DFT results

KLaTa<sub>2</sub>O<sub>6</sub> (Fm-3m, no. 225), potassium-site calcium, 1-in-4 replacement
functional: r2SCAN
density of electronic states g(E) within roughly 0.4 eV on either side of the Fermi level: 0.300 states/eV per atom

(11-20)-oriented CdCo<sub>2</sub>F<sub>6</sub> surface (P-31m, no. 162), film thickness 10.3 Å
functional: PBEsol
ionization potential (IP): 5.52 eV

K<sub>5</sub>AuI<sub>4</sub> (I4/mmm, no. 139), neutral potassium vacancy (next to 6 I), relative to the pure elements, supercell of 30 atoms
functional: r2SCAN
E<sub>f</sub>: 4.58 eV

UReB<sub>3</sub> (P6<sub>3</sub>/mmc, no. 194), uranium-site hafnium, 1-in-6 replacement
functional: SCAN+rVV10
substitutional energy: -0.38 eV

(110)-oriented Pd<sub>4</sub>AuSn surface (C2/m, no. 12), film thickness 14.2 Å
functional: WC
remark: doubtful: it includes the strain energy of another functional's geometry
E<sub>surf</sub>: 1.63 J m-2

Zr7CN6 (C2/m), neutral Zr vacancy (site 3 of 4), 42-atom cell, from the pure elements
functional: r2SCAN+SOC
remark: doubtful: it includes the strain energy of another functional's geometry
E<sub>f</sub>: 2.87 eV

MgCdSn4O6 (Cm), neutral O vacancy (next to 1 Cd, 1 Mg and 2 Sn), 36-atom cell
functional: HSE06+D3(BJ)
theoretical widest DOS gap near the Fermi level E<sub>F</sub>: 1.647 eV
theoretical ε(lowest unoccupied) − ε(highest occupied): 1.647 eV

wurtz-kesterite Cu<sub>2</sub>ZnSiS<sub>4</sub>, copper-site silver (site 2 of 2), 1-in-8 replacement
functional: PET-MAD-S 1.6+D3(BJ) (machine-learned potential)
substitutional energy: 0.51 eV

Fe2Co2Al7 (C2/m), (100) surface, 8.9 Å film
functional: HSE06
theoretical bandgap energy: 0.00 eV

HgZn2Te3 (Pm), Ga substituting for Zn (site 4 of 4), 1 in 8
functional: PET-MAD-S 1.6 (machine-learned potential)
substitutional energy: 0.51 eV

L12 TaRh3 (Pm-3m)
functional: r2SCAN+SOC
cell volume per atom: 14.4 Å3/atom
experiment: volume 14.38 Å³/atom (diffraction)

Ta<sub>2</sub>NiRh<sub>3</sub> (C2, no. 5)
functional: r2SCAN
density of electronic states g(E) within roughly 0.4 eV on either side of the Fermi level: 0.939 states/eV per atom

NaPt3O4 (Pm-3n), Sn substituting for Pt, 1 in 12
functional: PBEsol
substitutional energy: -1.93 eV

Y<sub>4</sub>Ni<sub>6</sub>TlInGe<sub>8</sub> (I-42m, no. 121)
functional: PBEsol
cell volume per atom: 16.9 Å3/atom

Ti<sub>4</sub>MnCu (P4/mmm, no. 123), neutral titanium vacancy (13-fold site), 24-atom simulation cell
functional: r2SCAN
average outward movement of the atoms coordinating the defect site: -0.061 Å
maximum host-atom displacement: 0.314 Å

spinel Ni<sub>2</sub>GeO<sub>4</sub>, germanium-site arsenic, 1-in-4 replacement
functional: r2SCAN+rVV10
net spin magnetisation per cell: 15.04 μB
maximum local spin moment: 1.654 μB

MnFe2Al3 (P4/mmm), (101) surface, 5.4 Å film
functional: r2SCAN
density of electronic states g(E) within roughly 0.2 eV on either side of the Fermi level: 0.508 states/eV per atom
degree of spin polarisation around E<sub>F</sub>: -26.33 %
maximum local spin moment: 3.626 μB

PtAu<sub>2</sub>Zn (P4/mmm, no. 123), neutral zinc antisite on the platinum site, relative to the pure elements, supercell of 32 atoms
functional: HSE06
remark: doubtful: it includes the strain energy of another functional's geometry
E<sub>f</sub>: 0.51 eV

TaCl<sub>4</sub> (C2/m, no. 12), neutral tantalum self-interstitial, 40-atom simulation cell
functional: vdW-DF2
net spin magnetisation per cell: 1 μB
maximum local spin moment: 0.203 μB

Y<sub>4</sub>RhNi (C2/c, no. 15)
functional: PET-OMat-S (machine-learned potential)
remark: without LO-TO splitting
ω<sub>max</sub>(Γ): 177 1/cm

Ta3Mo3CN5 (P2)
functional: PET-OMAD-S (machine-learned potential)
VRH shear modulus G: 187.0 GPa
aggregate Young's modulus Y (VRH): 472.2 GPa
maximum phonon frequency at Γ (simulation cell): 663.9 1/cm
mixing enthalpy with respect to Pmm2 TaMoN<sub>2</sub> and Pmm2 TaMoC<sub>2</sub>: -34.27 meV/atom
Poisson's ratio (Hill): 0.262
polycrystalline longitudinal sound velocity: 6.887 km s⁻¹

(110)-oriented Hf<sub>2</sub>MnIr surface (P4/mmm, no. 123), film thickness 11.2 Å
functional: BEEF-vdW
theoretical bandgap energy: 0.00 eV

(001)-oriented CaRhBi surface (Pnma, no. 62), film thickness 15.9 Å
functional: r2SCAN
remark: doubtful: the cells may differ in a second way, such as a distortion that only some of them made, so their differences needn't come from the stated change
density of electronic states g(E) within roughly 0.2 eV on either side of the Fermi level: 0.561 states/eV per atom

HfNi4Al3 (P4/mmm), neutral Hf vacancy, 32-atom cell
functional: r2SCAN+SOC
density of electronic states g(E) within roughly 0.4 eV on either side of the Fermi level: 0.558 states/eV per atom

YRuPO (P4/nmm), neutral O vacancy, 32-atom cell
functional: r2SCAN
density of electronic states g(E) within roughly 0.4 eV on either side of the Fermi level: 0.249 states/eV per atom

ZrMo2Se6 (P-31c)
functional: optB88-vdW
density of electronic states g(E) within roughly 0.4 eV on either side of the Fermi level: 0.556 states/eV per atom

Ag2Ga3Al6 (R-3m), Hg substituting for Ga (site 1 of 2), 1 in 12
functional: PBEsol
density of electronic states g(E) within roughly 0.4 eV on either side of the Fermi level: 0.354 states/eV per atom

(001)-oriented CaIn<sub>2</sub>Ir<sub>4</sub>Ge<sub>4</sub> surface (I-42m, no. 121), film thickness 13.1 Å
functional: PBEsol
WF: 4.93 eV

VAu (P4/nmm, no. 129), neutral carbon in an interstitial position, relative to the pure elements, supercell of 32 atoms
functional: PBEsol
E<sub>f</sub>: 3.93 eV

Ag<sub>8</sub>Cu, slab cut parallel to the (001) plane, film thickness ~11 Å, {311}-oriented with respect to the parent cubic axes
functional: PBEsol
cell parameter a: 2.869 Å
cell parameter along the b axis: 9.432 Å
average distance from each atom to its closest neighbor: 2.732 Å
z<sub>max</sub> − z<sub>min</sub> of the atomic positions: 9.233 Å

CaMnF<sub>6</sub> (R-3, no. 148)
functional: HSE06
remark: doubtful: it relaxed to a cell whose proportions differ from the given one's by over 8%
theoretical widest DOS gap near the Fermi level E<sub>F</sub>: 5.638 eV
theoretical ε(lowest unoccupied) − ε(highest occupied): 5.638 eV
maximum local spin moment: 2.645 μB

ordered YSc<sub>0.75</sub>In<sub>0.25</sub>N<sub>2</sub> (P2/m, no. 10), neutral scandium vacancy (site 1 of 2), relative to the pure elements, supercell of 32 atoms
functional: PET-OMat-S (machine-learned potential)
E<sub>f</sub>: 9.30 eV